Simulation summary

* V3W5 (space group P4/mmm): HSE06 compression modulus 286 GPa
* In$_2$Al$_5$P$_3$As$_4$ (space group R3m): PET-OMAD-S (machine-learned potential) (remark: without LO-TO splitting) highest Γ-point phonon frequency 436 cm-1
* Mo$_3$Cr intermetallic (space group Immm), +2% biaxial strain in the (001) plane: HSE06 theoretical band gap 0.00 eV
* Ti2WAu (space group Ama2): BEEF-vdW E$_{form}$ -0.11 eV per atom
* calcium actinium gallium oxide CaAcGaO$_4$ (space group I4mm), on the lattice of SrAcGaO4: PBEsol theoretical band gap 3.27 eV
* Sn$_3$Ge$_2$Si$_7$ (space group Cm): r²SCAN lowest optical phonon frequency at Γ (imaginary shown as negative) 31.45 cm-1
* iron silicide FeSi (space group Pm$\bar{3}$m): AM05 V/N 10.1 A^3/atom
* hexagonal InFeO$_3$: LDA (remark: not the ground state) magnetic moment 0.54 Bohr magnetons per atom
* BiInSb2Se6 (space group Cm): rVV10 (remark: without LO-TO splitting) highest Γ-point phonon frequency 189 cm-1
* La2SeSO6Cl2 (space group Pm): PBEsol theoretical band gap 3.90 eV
* zircon-type LuVO$_4$: HSE06 theoretical direct band gap 4.479 eV [experiment: band gap = 3.87 eV (luminescence excitation spectra)]
* CrAlCl6 (space group R-3): PBEsol elastic stiffness coefficient c$_{33}$ 102.2 GPa, elastic stiffness coefficient c$_{44}$ 43.46 GPa, largest atomic spin magnetic moment 2.714 μB, Poisson's ratio (Hill) 0.182, longitudinal sound speed in the polycrystalline material 5.364 km s⁻¹, shear sound speed (polycrystalline) 3.343 km s⁻¹
* InPS3Se (space group P1), +1.5% uniaxial strain along [001]: N12 theoretical band gap 2.28 eV
* 3R-CuInO$_2$, +1.5% uniaxial strain along [11-20]: HISS V/N 13.6 A^3/atom [experiment: unstrained CuInO2 (R-3m): volume = 13.60 Å³/atom (diffraction)]
* strontium manganese tin oxide Sr$_2$MnSnO$_6$ (space group I4/m): r²SCAN (remark: doubtful) conduction-band effective mass 0.69 m₀
* MoFe$_4$ intermetallic (space group I4/m): EAM (force field) elastic stiffness coefficient c$_{44}$ 112.4 GPa, Poisson's ratio (Hill) 0.304, longitudinal sound speed in the polycrystalline material 5.878 km s⁻¹, shear sound speed (polycrystalline) 3.121 km s⁻¹, θ$_D$ from elastic constants 448.5 K
* SrAuSn intermetallic (space group P4/nmm): HSE06 theoretical band gap 0.00 eV
* ZnInAlSe3Te (space group P1): PBEsol compression modulus 37 GPa
* GaAl5P5Sb (space group P3m1): HISS theoretical band gap 0.74 eV
* RuSbAs (space group Pmn2$_1$): HSE06 (remark: without LO-TO splitting) highest Γ-point phonon frequency 287 cm-1
* Rb$_2$PdOSe (space group Imm2), +1.8% shear strain between [010] and [001]: HSE06 theoretical direct band gap 2.798 eV, strain energy per atom 0.141 meV/atom, shear stress τ 0.104 GPa
* Y$_2$ScAg$_3$ intermetallic (space group P4/mmm): BEEF-vdW E$_{form}$ -0.28 eV per atom
* Rb$_3$K$_3$Hg$_3$Te$_2$Se (space group Imm2): BEEF-vdW (remark: doubtful) conduction-band effective mass 0.43 m₀
* potassium platinum antimonide K$_2$PtSb$_2$ (space group Cmcm): MACE-MPA-0+D3(BJ) (machine-learned potential) E$_{form}$ -0.41 eV per atom
* SrCaI4 (space group P2/m), +1% biaxial strain in the (100) plane: rev-vdW-DF2 lowest optical phonon frequency at Γ (imaginary shown as negative) 35.19 cm-1
* YP5 (space group P21/m), -1.6% uniaxial strain along [010]: r²SCAN (remark: without LO-TO splitting) highest Γ-point phonon frequency 511 cm-1
* Pb$_3$Sn$_3$SeS$_5$ (space group Cm), +0.75% biaxial strain in the (100) plane: r²SCAN lowest optical phonon frequency at Γ (imaginary shown as negative) 38.80 cm-1
* silver cadmium gallium sulfide AgCd$_2$GaS$_4$ (space group I$\bar{4}$2m): MACE-MPA-0 (machine-learned potential) compression modulus 52 GPa
* AuGeBi (space group P3m1): HSE03+SOC density of electronic states g(E) within roughly 0.2 eV on either side of the Fermi level 0.384 states/eV per atom, mean Fermi speed 9.552 10⁵ m/s
* PdFeOTe (space group P4/nmm): mBEEF (remark: doubtful: it relaxed to a cell whose proportions differ from the given one's by over 8%) density of electronic states g(E) within roughly 0.2 eV on either side of the Fermi level 0.415 states/eV per atom, spin polarization near the Fermi level -33.20 %, largest atomic spin magnetic moment 3.818 μB
* LiGaSTe (space group Cc): PBEsol lowest optical phonon frequency at Γ (imaginary shown as negative) 59.94 cm-1, ε$_∞$ (isotropic average) 6.597, n$_∞$ (orientational average) 2.568
* InGa3NP2As (space group Pmm2): r²SCAN (remark: without LO-TO splitting) highest Γ-point phonon frequency 556 cm-1